First-principles data

r²SCAN-L predicts that cubic antiperovskite Ca3SnO has a volume of 22 Å³ per atom. When it is measured, the volume is 22.59 Å³/atom (diffraction).

PBEsol gives cubic perovskite SrRuO3 a net spin moment of 0.3 Bohr magnetons per atom. In the lab, SrRuO3 (orthorhombic perovskite, Pnma) shows a saturation moment per atom of 0.32 μB (single crystal, magnetization).

r²SCAN predicts that Mn2FePtNi2 (P3m1) has a net spin moment of 2.1 Bohr magnetons per atom.

PBEsol gives AlB2-type NbB2 (shear strain of +4.5% between the [11-20] and [0001] directions) a density of states within about 0.2 eV of the Fermi energy of 0.335 states/eV per atom, an average v_F of 8.202 10⁵ m/s, a total energy per atom referenced to zero strain of 13.88 meV/atom and a shear component of the stress tensor of 10.83 GPa.

HSE06+D3(BJ) predicts that Hf2TaTe6 (C2/m) has an enthalpy of formation of -0.7 eV/atom.

PBEsol predicts that NpPd2Si2 (I4/mmm) (+3.6% equibiaxial strain in (110)) (remark: not the ground state) has a strain component in the direction normal to (110) of -3.420 %.

MACE-MPA-0 (machine-learned potential) gives Li2Ba7Cd2P12O40 (P-1) a lowest q = 0 optical phonon frequency ν_opt (minus sign if imaginary) of 37.67 cm-1.

HSE06 predicts that C38-type MnAlGe (-0.75% equibiaxial strain in (001)) has a net spin moment of 1.0 Bohr magnetons per atom. When unstrained MnAlGe (Cu2Sb type, P4/nmm) is measured, the saturation moment per atom is 0.567 μB (spontaneous moment).

HSE06 gives Na3BrI2 (Cm) (ordered Imm2 structure) a computed band gap of 4.7 eV.

PBEsol predicts that In4AlN3Sb2 (Cm) has a volume of 20 Å³ per atom.

PET-MAD-S 1.6 (machine-learned potential) predicts that Mg2CuGaSe4 (C2) has a volume of 24 Å³ per atom.

PET-OMat-S (machine-learned potential) predicts that Zr2IrNi3Si4 (P-4m2) (+0.5% equibiaxial strain in (001)) has a volume of 14 Å³ per atom.